First-principles data

formula  symmetry  theory  remark  net magnetic moment [μB per atom]  experiment
NaPdBr3  R-3  r²SCAN+rVV10  -  0.00  -
Be5W2N6  P3m1  DFT (PBE)  -  0.00  -
La2CuNiO6  P2_1/c  r2SCAN meta-GGA  -  0.06  -
VW6BC2  Cmc21  r2SCAN meta-GGA  -  0.00  -
Rb3BiS3  P2_13  HSEsol  -  0.00  -
Ag3AsSe4  I-43m  r2SCAN meta-GGA  -  0.00  -
BaHg2Sn2  I4/mmm  r2SCAN meta-GGA  -  0.00  -
RbHgF4  Cmmm  HSE06 hybrid DFT  -  0.00  -
YIr2BeB  Fdd2  DFT (PBE)  -  0.00  -
Na3BAs2  Ibam  r2SCAN meta-GGA  -  0.00  -
ScHfCN  R-3m  r2SCAN meta-GGA  -  0.00  -
Ba3RhO5  P4/mmm  r2SCAN meta-GGA  the magnetic order is undecided  0.00  -
PrNiSi2  Cmcm  DFT (PBE)  4f moments left out  0.00  -
CeCuSi  P6_3/mmc  DFT (PBE)  -  0.32  net moment 0.4 μB/atom (roughly, extrapolated to zero field, at 4.2 K, by high-field magnetisation, on a powder)
ordered K0.5Na0.5BO2  P2_1/m  HSE06 hybrid DFT  -  0.00  -
Rb3IO5  Cmcm  r2SCAN meta-GGA  -  0.00  -
LuCo4Ge7  P-43m  r2SCAN meta-GGA  -  0.00  -
CoPS  Pmn2_1  r²SCAN+rVV10  -  0.00  -
SrPdSi3  I4mm  DFT (PBE)  -  0.00  -
ErSF  P63mc  DFT (PBE)  4f moments left out  0.00  -
Ba8PdP  P-6m2  r2SCAN meta-GGA  -  0.03  -
Li3Ho2Bi3  R-3m  DFT (PBE)  4f moments left out  0.00  -
BiSI  F-43m  r2SCAN meta-GGA  -  0.00  -
Cu3Mg2SbO6  C2/m  r2SCAN meta-GGA  -  0.00  -
Ba3FeOsO7  I4mm  r²SCAN+U  -  0.00  -
AlPO4·6H2O  P6_3mc  r²SCAN+rVV10  -  0.00  -
KV(SO4)2  C2/m  r²SCAN+U  the magnetic order is undecided  0.00  -
MgRu2Sb  P6_3/mmc  r2SCAN meta-GGA  -  0.00  -
Mn3MoO6  R-3m  r²SCAN+U  -  0.00  -
BeNiMnO4  Pnma  r²SCAN+U  -  0.14  -
Cs2SrSnI6  P4/mmm  r²SCAN+rVV10  -  0.00  -
Bi4O5Se  C2/m  r²SCAN+rVV10  -  0.00  -